Calculated properties

r2SCAN predicts that beta-AuTi3 has a formation energy of -0.4 eV/atom.
N12 gives AgCu2Bi (Pmmn) (remark: doubtful: it relaxed to a cell whose proportions differ from the given one's by over 8%) a formation energy of 0.1 eV/atom.
r2SCAN predicts that rhombohedral Zn3Mg2S2Te3 (R3m) has a formation energy of -0.9 eV/atom.
HSE06 gives tetragonal ZnGa3Ir4 (P4/mmm) a formation energy of -0.6 eV/atom.
PBEsol+SOC predicts that CaAu5 (P6/mmm) has a formation energy of -0.4 eV/atom.
PET-MAD-S 1.6 (machine-learned potential) gives rhombohedral Au3Mg3Ge (R-3m) a formation energy of -0.3 eV/atom.
vdW-DF3-opt2 gives Ta3TeS (Cmcm) a formation energy of -0.5 eV/atom.
LDA gives Na4Be4AsP3 (Imm2) a formation energy of -0.5 eV/atom.
MACE-MPA-0 (machine-learned potential) predicts that cubic Rb3KCs4Te4 (P-43m) has a formation energy of -1.0 eV/atom.
OFR2 gives rhombohedral ordered Mo1.5W1.5Pt (R32) a formation energy of 0.0 eV/atom.
r2SCAN+rVV10 gives cubic CuS (F-43m) a formation energy of -0.3 eV/atom. In experiments on CuS (P63/mmc), the formation enthalpy is -53.1 kJ/mol (298 K).
HSE06 gives rhombohedral ZnHg2Sn2S5 (R3m) a formation energy of -0.3 eV/atom.
RPA@r2SCAN predicts that LiNbOsSn (F-43m) has a formation energy of -0.4 eV/atom.
r2SCAN gives monoclinic Zn5MgTe2Se4 (Cm) a formation energy of -0.8 eV/atom.
WC gives Ba2ZnIn (P4/mmm) a formation energy of -0.3 eV/atom.
LDA gives hexagonal Al3CoSc3Ge2 (P-62m) (remark: doubtful: it includes the strain energy of another functional's geometry) a formation energy of -0.8 eV/atom.
SevenNet-0 (machine-learned potential) gives orthorhombic PbSrO3 (Pnma) a formation energy of -1.8 eV/atom. When it is measured, the formation enthalpy is -949.4 kJ/mol, or -1.968 eV/atom (powder, 298.15 K, isoperibol solution calorimetry in 6M HCl).
PBEsol gives tetragonal ordered Cd0.25Hg0.75Te (I-42m) a formation energy of -0.2 eV/atom.
r2SCAN+rVV10 gives rhombohedral Zn4Pb2S5Se (R3m) a formation energy of -0.8 eV/atom.
PBEsol predicts that tetragonal Ni2PtIrGe2 (P4mm) has a formation energy of -0.3 eV/atom.
PBEsol predicts that tetragonal HgW8 (I4/mmm) has a formation energy of 0.3 eV/atom.
MS2 predicts that tetragonal Ir2Ta2La (I4/mmm) has a formation energy of -0.5 eV/atom.
HSE06 predicts that KRb3Li2Bi2 (Pm) has a formation energy of -0.5 eV/atom.
PET-OMAD-S (machine-learned potential) gives Ta2NbSi2 (P4/mbm) a formation energy of -0.7 eV/atom.